formula, symmetry, method, remark, formation energy from the elements [eV atom⁻¹], measured
Al₂In₂P₂AsSb, P1, PBEsol+D3, doubtful: it includes the strain energy of another functional's geometry, -0.27, -
InBSb₂, P4̄m2, TPSS, doubtful: it includes the strain energy of another functional's geometry, 0.39, -
Hf₃TaRh₂, P4/mmm, GGA-PBEsol, -, -0.56, -
SrCa₂PbTe₃Se, Pm, PET-MAD-S 1.6 (machine-learned potential), -, -1.66, -
BaLaNi2Bi2, P-3m1, HSE, -, -0.68, -
NbPtZn, P6̄m2, LDA, -, -0.52, -
YLuZrP₃, Cmcm, r²SCAN, -, -1.73, -
ordered AlP₀.₇₅As₀.₂₅, P3m1, rSCAN, -, -0.73, -
MgPb3Se3Te, R3m, LDA, -, -0.52, -
Sc₃CoAl₃Sn₂, P6̄2m, GGA-PBEsol, -, -0.62, -
AuZn, I4₁/amd, r²SCAN, -, -0.22, "AuZn (Pm-3m): formation enthalpy -46.1 kJ/mol, or -0.239 eV/atom (298 K)"
NbW2S4, C2/m, PET-OMat-S (machine-learned potential), -, -0.62, -
MnWB₄, Immm, LDA, doubtful, -0.18, -
CrCo₂, P6₃/mmc, SevenNet-l3i5 (machine-learned potential), -, 0.05, -
CdMg₄S₂Se₃, R3m, LDA, -, -1.18, -
ordered HgS₀.₇₅Se₀.₂₅, I4/mmm, optB88-vdW, -, -0.11, -
ZrSi₂C₃, Imm2, r²SCAN, -, -0.18, -
AlZr, P4/nmm, HSE, doubtful: it includes the strain energy of another functional's geometry, -0.24, AlZr (Cmcm): formation enthalpy -106 kJ/mol (Knudsen effusion)
Y₂Ag₂Te, P6̄m2, r²SCAN, -, -0.70, -
CdZn4STe4, I-4, r²SCAN, -, -0.62, -
SnB2O3H2, P31m, HSE, doubtful: it includes the strain energy of another functional's geometry, -1.44, -
Sc₂SbAsSe₆, Pm, LDA, -, -0.94, -
half-Heusler VCoSn, F-43m, LDA, -, -0.25, -
Sn₄GeS₄Se₆, P3m1, r2SCAN+D3(BJ), -, -0.42, -
MgCu₂SiS₂TeSe, P1, GGA-PBEsol, -, -0.54, -
BaP₃, P2₁/c, HSE, -, -0.78, -
NiPd, R3̄m, PET-OMat-S (machine-learned potential), -, 0.05, -
La₂Pt, I4/mcm, r²SCAN, -, -0.81, -
FeRu₂Co₃Ga₆, C2/m, HSE, -, -0.13, -
WRu₂Ni, I4/mmm, SCAN, doubtful: it includes the strain energy of another functional's geometry, 0.04, -
TiTe₃, P2₁/m, r2SCAN+D3(BJ), -, -0.58, -
Sr₂Ir₂GaGe, P4mm, HSE, -, -0.64, -